formula  space group  system  theory  remark  result  experiment
Si2CGe  P-4m2  -1% biaxial strain in the (001) plane  DFT-PBE  -  lattice constant a 3.416 Å; lattice constant c 5.169 Å; density 3.876 g/cm³; mean distance to the nearest neighbour 2.068 Å; shortest distance from C to its first shell of neighbours 1.982 Å; longest distance from C to its first shell of neighbours 1.982 Å  -
YNbO4  P2/c, No. 13  -  WC  -  hole mass (harmonic mean over directions) 1.701 m_e  -
MoAsBr  R3m, No. 160  -  DFT (LDA)  -  bulk modulus 60 GPa  -
GaYBi2  P3m1  -  MACE-MPA-0 (machine-learned potential)  -  volume 38.3 Å³/atom  -
SnGeSiN4  Pm, No. 6  ε_biax = -2% in the (001) plane  DFT-PBE  -  volume 13.0 Å³/atom  -
Ti2Si3C3Sn2  R3m  -  optB86b-vdW  -  theoretical band gap 0.00 eV  -
cuprite (Cu2O)  -  -  revPBE  -  volume 13.6 Å³/atom  volume = 12.96 Å³/atom (diffraction)
pre-perovskite PbTiO3  I4/m  -  r²SCANh  -  theoretical band gap 3.51 eV  -
Cd7ZnS8  P3m1, No. 156  +1.6% (11-20) biaxial strain, out-of-plane dimension fixed  HSE06@PBE  -  theoretical band gap 2.05 eV  -
CdSbS2Br  C2/m, No. 12  -  DFT-PBEsol  -  volume 23.9 Å³/atom  volume = 24.56 Å³/atom (293 K, diffraction)
FeNi2Ge  P4/mmm, No. 123  ε_biax = -1% in the (001) plane  DFT-PBEsol  not the ground state  strain normal to the (001) plane 0.957 %  -
GaAlO3  R3, No. 146  -  PBEsol+D3(BJ)  doubtful: it includes the strain energy of another functional's geometry  formation energy -2.54 eV/atom  -